Simulation summary

4H diamond (C) (P63/mmc) | LDA | volume 5.5 Å3/atom; vs experiment: C (Fd-3m): volume 5.67 Å³/atom (313 K, diffraction)
Sr2Ti2Bi2OF2 (I4/mmm) | r2SCAN | volume 20.3 Å3/atom